Within DFT (PBEsol), antimony incorporated on the sulfur sublattice (Sb_S) in FIrS (R3m) (1 in 16) is found to have a calculated largest eigenvalue gap in the neighborhood of the Fermi level of 0.946 eV and a calculated occupied-unoccupied gap of 0.000 eV.

A neutral missing scandium atom (V_Sc) in Pd6SbSc (P4/mmm) (32-atom cell, from the pure elements) was studied in SevenNet-l3i5 (machine-learned potential), where its formation energy equals 4.03 eV.

AlGe3Ir4Sr2 (P-4m2) was studied in TM, where its electronic DOS in a window of about ±0.4 eV centered on the Fermi energy equals 0.432 states/eV per atom.

Ca2Ga2Sr(100) (I4/mmm) (12.1 Å film) was studied in vdW-DF (remark: doubtful: it includes the strain energy of another functional's geometry), where its surface formation energy equals 0.70 J m⁻².

As measured, Sb (R-3m) has a = 4.307, c = 11.273 Å (rhombohedral, hexagonal axes). gray antimony (Sb) was studied in DFT (r2SCAN), where its lattice parameter a equals 4.340 Å and its lattice parameter c equals 11.61 Å.

Within DFT (r2SCAN), Pd3Sn4(10-11) (R-3m) (3.7 Å film) is found to have a mean nearest-neighbour (NN) spacing of 2.617 Å, a film thickness t from the outermost nuclear positions of 1.799 Å and a separation of the closest pair of atoms of 2.596 Å.

A sheet of H2ILa (R-3m) (1 layer) was studied in r2SCAN+rVV10, where its harmonic average of the effective mass of holes over crystal directions equals 2.378 m0.

FeCo3Ni8 (P-31m) was studied in MEAM (force field), where its second-order elastic constant C44 equals 78.36 GPa, its Poisson's ratio (Voigt–Reuss–Hill average) equals 0.305, its speed of sound (longitudinal, polycrystalline) equals 6.051 km s⁻¹, its shear sound speed (polycrystalline) equals 3.204 km s⁻¹ and its θD from the mean sound velocity equals 478.1 K.

A neutral niobium-on-titanium antisite defect (Nb_Ti) in Nb4RhTi4 (I4/mmm) (27-atom cell) was studied in hybrid DFT (HSE06), where its electronic DOS in a window of about ±0.4 eV centered on the Fermi energy equals 1.038 states/eV per atom.

IrPt8 (I4/mmm) was studied in optPBE-vdW (remark: doubtful: it includes the strain energy of another functional's geometry), where its E_f equals 0.05 eV/atom.

Within DFT (PBEsol), a neutral missing copper atom (V_Cu) (site 3 of 5) in AgCu8Sn3 (C2) (48-atom cell, from the pure elements) is found to have a formation energy of 0.29 eV.

Sr substituting for Ba in BaCaZnSe3 (Cmcm) (1 in 6) was studied in hybrid DFT (HSE06) (remark: doubtful: it includes the strain energy of another functional's geometry), where its energy of substitution equals 0.39 eV.

Within PET-MAD-S 1.6 (machine-learned potential), Ba4Bi4GaIn3 (P3m1) is found to have a Voigt–Reuss–Hill shear modulus of 14.61 GPa, a VRH-averaged elastic modulus E of 38.12 GPa, a second-order elastic constant C11 of 57.89 GPa, a second-order elastic constant C12 of 20.67 GPa, a second-order elastic constant C13 of 25.99 GPa and a second-order elastic constant C33 of 36.89 GPa.

Within HSEsol, AlAu2Ca(11-20) (R-3m) (8.9 Å film) (remark: doubtful: it includes the strain energy of another functional's geometry) is found to have a surface formation energy of 1.13 J m⁻².

Within HISS, a neutral missing scandium atom (V_Sc) (10-fold site) in I12NiSc7 (R-3) (40-atom cell) is found to have a calculated occupied-unoccupied gap of 1.184 eV, a net spin magnetic moment per cell of 1 μ_B and a maximum atom-resolved spin moment of 0.781 μ_B.

Within MACE-MPA-0 (machine-learned potential), gallium incorporated on the aluminum sublattice (Ga_Al) (site 3 of 4) in Al6As5P (Cm) (1 in 18) is found to have an energy of substitution of 0.29 eV.

Zinc incorporated on the lithium sublattice (Zn_Li) in CsHgLiTe2 (I-4m2) (1 in 5) was studied in PET-OMat-S (machine-learned potential), where its energy of substitution equals 1.50 eV.

Measurements on GdO4Ta (P2/c) find a volume of 12.61 Å³/atom (diffraction). Within CHGNet 0.3.0 (machine-learned potential), fergusonite GdO4Ta (C2/c) is found to have a volume per atom of 13.0 Å3/atom.

Within DFT (PBEsol), BiLaNi (F-43m) is found to have a calculated min. direct gap of 0.811 eV.

Within PET-OMAD-S (machine-learned potential), AgCuIn2Se4(100) (I-42m) (11.8 Å film) is found to have a surface formation energy of 0.76 J m⁻².

ZrPdSn (P63/mmc) was studied in r2SCAN+D3(BJ), where its E_f equals -0.74 eV/atom.

The (100) surface of SrCaTe4 (P4/nbm) (13.7 Å film) was studied in DFT-LDA, where its calculated electronic band gap equals 0.73 eV.

Within PBEsol+DMFT, a (001) film of CuNb2 (about 9 Å thick, with Zr for the outermost Nb) is found to have a highest long-lived on-site d-electron moment in the paramagnetic (PM) phase of 0.150 μ_B, a max. d-shell μ_inst of 1.783 μ_B and a quasiparticle mass renormalization of 1.065.

Bismuth incorporated on the tellurium sublattice (Bi_Te) (site 2 of 2) in Al2CaTe4 (Cccm) (1 in 16) was studied in hybrid DFT (HSE06), where its calculated occupied-unoccupied gap equals 0.761 eV, its net spin magnetic moment per cell equals 1 μ_B and its maximum atom-resolved spin moment equals 0.343 μ_B.

Pt2AuGa2 (P4/mbm) was studied in r2SCAN+D3(BJ)-ATM, where its volume per atom equals 15.6 Å3/atom.

Within hybrid DFT (HSE06), copper incorporated on the palladium sublattice (Cu_Pd) (11-fold site) in Ca2GaPd6 (C2/m) (1 in 24) is found to have an electronic DOS in a window of about ±0.4 eV centered on the Fermi energy of 0.262 states/eV per atom.

Titanium incorporated on the hafnium sublattice (Ti_Hf) in GeHfO4 (P4/nbm) (1 in 8) was studied in DFT (r2SCAN), where its energy of substitution equals 2.53 eV.

NbS8Ta3 (R-3m) was studied in DFT-LDA (remark: doubtful: it includes the strain energy of another functional's geometry), where its E_mix (ref. TaS2 and NbS2, both R-3m) equals -1.483 meV atom⁻¹.

Within DFT (r2SCAN), CuIr2Ti (P4/mmm) is found to have a lattice parameter a of 3.908 Å and a lattice parameter c of 3.587 Å.

Sr4Ta2PN5 (C2/c) (far pair) was studied in DFT (PBEsol), where its pair interaction energy (negative = attractive) equals -0.435 eV.

Within r2SCAN+SOC, HfInIr (P-62m) is found to have an E_f of -0.69 eV/atom.

The (001) surface of YPo (Fm-3m) (15.6 Å film) was studied in HISS, where its electronic DOS in a window of about ±0.2 eV centered on the Fermi energy equals 0.341 states/eV per atom.